When Fe2P-type Pt2Ge (P-62m) (compare: structure) is calculated with PBEsol, the volume in PBEsol is 15.21 Å³ per atom and the formation energy in PBEsol is -0.377 eV per atom.
We ran PBEsol on Ho14Si4As13 (P-3m1) (compare: mixture) (remark: 4f levels left out) and found that its volume in PBEsol is 22.54 Å³ per atom and its formation energy in PBEsol is -1.344 eV per atom.
We ran PBEsol on V36Au12C25 (P31m) (compare: mixture) and found that its volume in PBEsol is 10.96 Å³ per atom and its formation energy in PBEsol is -0.509 eV per atom.
We ran PBEsol on WB6O12 (R-3) (compare: mixture) and found that its volume in PBEsol is 10.84 Å³ per atom and its formation energy in PBEsol is -2.333 eV per atom.
We ran PBEsol on CaTi2Nb4N10 (Cm) (compare: mixture) and found that its volume in PBEsol is 11.93 Å³ per atom and its formation energy in PBEsol is -1.183 eV per atom.
When Mn2WSi (Fm-3m) (compare: mixture) is calculated with PBEsol, the volume in PBEsol is 11.78 Å³ per atom and the formation energy in PBEsol is -0.319 eV per atom.
When BaMgIr (P4/nmm) (compare: mixture) is calculated with PBEsol, the volume in PBEsol is 24.23 Å³ per atom and the formation energy in PBEsol is -0.173 eV per atom.
We ran PBEsol on SrLa7Zr6N14 (R-3) (compare: mixture) and found that its volume in PBEsol is 14.71 Å³ per atom and its formation energy in PBEsol is -1.583 eV per atom.
When Zr2Ni2Sn (P4/mbm) (compare: mixture) is calculated with PBEsol, the volume in PBEsol is 16.70 Å³ per atom and the formation energy in PBEsol is -0.624 eV per atom. Experiment gives Zr2Ni2Sn (P4/mbm) a volume of 17.05 Å³/atom (diffraction).
We ran PBEsol on BaCoGeO (P4/nmm) (compare: mixture) and found that its volume in PBEsol is 17.09 Å³ per atom, its formation energy in PBEsol is -1.376 eV per atom and its largest moment on an atom in PBEsol is 0.00 μB.
When Ca5Te3 (I4/mmm) (compare: mixture) is calculated with PBEsol, the volume in PBEsol is 35.28 Å³ per atom, the formation energy in PBEsol is -1.155 eV per atom and the largest moment on an atom in PBEsol is 0.00 μB.
When Cs2PtGe2 (P-1) (compare: mixture) is calculated with PBEsol, the volume in PBEsol is 31.67 Å³ per atom and the formation energy in PBEsol is -0.236 eV per atom.